First-principles data

WC run on wurtzite boron monoarsenide, 12 GPa finished: theoretical energy band gap = 0.93 eV [observed: BAs (zincblende, F-43m) at ambient pressure: band gap = 1.83 eV (single crystal, UV-Vis transmission)]
HSE06 run on RaMgPH (space group P3m1) finished: theoretical energy band gap = 2.67 eV
PBEsol+SOC run on Pd2ZnAl (space group P4/mmm) finished: theoretical energy band gap = 0.00 eV
DD-r2SCANH run on zincblende magnesium selenide, ε_biax = -1.6% in the (001) plane finished: theoretical energy band gap = 4.48 eV [observed: unstrained MgSe (zincblende, F-43m): band gap = 4.0 eV]
PBEsol run on PdAu2Zn2 (space group R-3m), ε_biax = -1% in the (0001) plane finished: theoretical energy band gap = 0.00 eV
HISS run on SiGe8C (space group R3m) finished: theoretical energy band gap = 0.00 eV
rev-vdW-DF2 run on Zr4IrCu (space group Cmmm) finished: theoretical energy band gap = 0.00 eV
HISS run on Ga4Te3Se3 (space group P1), 6 GPa finished: theoretical energy band gap = 2.05 eV